{"compound": "wolframite InTaO4", "space_group": "P2/c", "method": "r2SCAN", "remark": "without LO-TO splitting", "highest zone-center phonon frequency [cm⁻¹]": 823, "measured": "highest zone-centre phonon = 829 cm⁻¹ (powder, Raman scattering)"}
{"compound": "ZnHgSe₂", "space_group": "P4̄m2, No. 115", "method": "Stillinger-Weber (force field)", "volume [Å³ per atom]": 25.3}